Computed values

Formula; Space group; Case; Method; Calculated band gap [eV]; measured
CaCdO₄Sn₂; #6; -; HSE06@PBE; 1.54; -
Al₂B₆Ru; #166; -; DFT-LDA; 0.00; -
C₂N₃Ta₂W₃; #6; -; DFT-LDA; 0.00; -
ordered ZnS₀.₅Te₀.₅; #160; +2.25% strain applied along the [0001] axis; r²SCAN; 0.71; unstrained ZnS0.5Te0.5 (alloy): band gap = 2.36 eV
Ba₃O₉SnTi₂; #123; -; HSE; 3.18; -
C₃Si; #25; pressure: 2 GPa; r²SCAN; 0.00; -
ordered Sn₀.₅Ge₀.₅S; #11; -; GW (G0W0@PBEsol); 1.04; -
HfO₆SnZn₂; #146; under uniaxial strain of +1% in the [112̄0] direction, other dimensions fixed; HSE06@PBE; 4.48; -
iridarsenite (iridium diarsenide); -; -; WC; 0.79; optical gap = 1.0 eV (298 K, approximate)
rutile GeO2; P42/mnm; started as rutile; GW (G0W0@PBE); 3.27; band gap = 4.68 eV (rutile)
Al₄Co₂IrNi; #47; -2.25% (001) biaxial strain, out-of-plane dimension fixed; GGA-PBE; 0.00; -
O₆SiSnZn₂; #146; -; HSE06@PBE; 4.20; -
Ga4PAs3; Amm2; -; GW (G0W0@PBE); 1.53; Ga4PAs3 (alloy, F-43m): band gap = 1.72 eV (film, photoluminescence)
O₆Si₂Ti; #21; in the GeSi₂O₆ lattice; HSEsol; 6.33; -
K2NiF4-type F₄K₂Mg; -; -; HSE06@PBE; 8.88; -
NiPd; #187; under biaxial strain of +1.5% in the (101̄0) plane; AM05; 0.00; -